DFT results

Ti2Zr3Si3 in #193; DFT-LDA; density of states within about 0.4 eV of the Fermi level: 0.606 states/eV per atom
Ga2PI in R3m; PBE0@PBE; calculated smallest direct gap: 2.021 eV
Mg3Cd3S5Te in #156, +6.75% shear strain between [0001] and [1-100]; PBE0@PBE; calculated band gap: 1.65 eV
cubic perovskite TiSrO3; DFT (PBE); calculated band gap: 1.95 eV; vs lab value: band gap 3.2 eV (298 K)
GaAlAsSb in Pmm2, on the lattice of GaAlPSb; HSE06 hybrid DFT; calculated smallest direct gap: 1.168 eV
NbHfC2 in #187; DFT (PBEsol); formation energy: -0.21 eV per atom
wurtzite SiGe in P63mc, -1.2% uniaxial strain along [11-20]; Tersoff (force field); lowest optical phonon at the zone centre (negative if imaginary): 126.5 cm⁻¹
L10 CuAu in #123, +1% biaxial strain in the (001) plane; r2SCAN meta-GGA; lowest optical phonon at the zone centre (negative if imaginary): 140.5 cm⁻¹
Ti2HfPb3O9 in #123; DFT (PBEsol); calculated smallest direct gap: 1.602 eV
M'-TaYO4 in #13, +2% biaxial strain in the (010) plane; HSE06@PBE; calculated band gap: 5.89 eV; vs lab value: TaYO4 (P2/c): optical gap 5.1 eV (at an unstated temperature, from absorption and luminescence, on a powder)
SnMg2GeO6 in #146, at 2 GPa; rigid-ion Morse (force field) (remark: without LO-TO splitting); highest zone-center phonon: 815 cm⁻¹
NiFe5 in #166, -0.8% biaxial strain in the (11-20) plane; DFT (PBE); volume: 13.7 Å³ per atom
SnGa2Cd3O8 in #8; MACE-MPA-0 (machine-learned potential); shear modulus (Hill average): 35.95 GPa; Young's modulus (Hill average): 98.81 GPa; Poisson's ratio (Hill average): 0.374; longitudinal speed of sound in a polycrystal: 5.281 km/s; transverse speed of sound in a polycrystal: 2.366 km/s; elastic Debye temperature: 334.9 K
Pt3Se4Te2 in #156; LDA (VWN); density of states within about 0.2 eV of the Fermi level: 0.348 states/eV per atom
Sn2NiAg5 in #6; DFT (PBE); density of states within about 0.2 eV of the Fermi level: 0.369 states/eV per atom
Sn2LaKS6 in #123; r2SCAN meta-GGA; density of states within about 0.2 eV of the Fermi level: 0.150 states/eV per atom
Co6WTa in #187, +1.5% biaxial strain in the (11-20) plane; DFT (PBEsol); volume: 11.5 Å³ per atom
chalcopyrite GaCuS2 in #122; DFT (PBEsol); melting point: 1330 K; vs lab value: melting point 1513 K
AlRuBi2O6 in #123, at 8 GPa; HSE06 hybrid DFT; calculated band gap: 0.00 eV
tetragonal FeBiO3, at 3 GPa; rev-vdW-DF2; lattice constant a: 3.699 Å; lattice constant c: 4.629 Å; density: 8.201 g/cm³; mean distance to the nearest neighbour: 1.988 Å; shortest distance from O to its first shell of neighbours: 1.857 Å; longest distance from O to its first shell of neighbours: 1.949 Å; vs lab value: FeBiO3 (R3c) at ambient pressure: density 8.38 g/cm³ (bulk)
rocksalt PbSe in #225; DFT-LDA; bulk modulus: 58 GPa; vs lab value: bulk modulus 47.7 GPa (cubic, from elastic constants)
NbTiC2 in #166, +5.4% shear strain between [1-100] and [11-20]; LAK; density of states within about 0.2 eV of the Fermi level: 0.297 states/eV per atom; mean Fermi velocity: 6.600 10⁵ m/s
CuIn2Te4 in I-4, +2% biaxial strain in the (100) plane; SCAN; density of states within about 0.2 eV of the Fermi level: 0.517 states/eV per atom
Mo3P in I-42m, -3.6% biaxial strain in the (001) plane, other dimensions held; r2SCAN meta-GGA; mean distance to the nearest neighbour: 2.399 Å; shortest distance from P to its first shell of neighbours: 2.376 Å; longest distance from P to its first shell of neighbours: 2.483 Å
Mg5Zn2O7 in C2/m, +1.5% biaxial strain in the (100) plane; DFT (PBE); energy relative to the unstrained cell: 4.103 meV/atom; mean in-plane stress, positive in tension: 4.639 GPa
hcp Hf in P63/mmc, -1.5% biaxial strain in the (10-10) plane; DFT (PBE); density of states within about 0.2 eV of the Fermi level: 0.775 states/eV per atom; mean Fermi velocity: 4.004 10⁵ m/s; energy relative to the unstrained cell: 6.664 meV/atom; mean in-plane stress, positive in tension: -3.285 GPa
Ru2HfY in #123; DFT (PBEsol); density of states within about 0.2 eV of the Fermi level: 0.422 states/eV per atom; mean Fermi velocity: 6.703 10⁵ m/s
HfAl2BaO6 in #155, at 12 GPa; HSE06@PBE; calculated band gap: 5.11 eV
scheelite SrWO4 in I41/a, -1.5% biaxial strain in the (001) plane; HSE06@PBE; calculated smallest direct gap: 6.285 eV
CaBa2TeO6 in #87; PET-OMAD-S+D3(BJ) (machine-learned potential); volume: 14.7 Å³ per atom
Cd2SSe in P-4m2, -1.5% biaxial strain in the (110) plane; Stillinger-Weber (force field); volume: 25.7 Å³ per atom
Ti2ZrHfBa4O12 in #38; DFT (PBE); lattice constant a: 8.166 Å; lattice constant b: 8.265 Å; lattice constant c: 8.416 Å; density: 6.472 g/cm³; mean distance to the nearest neighbour: 2.149 Å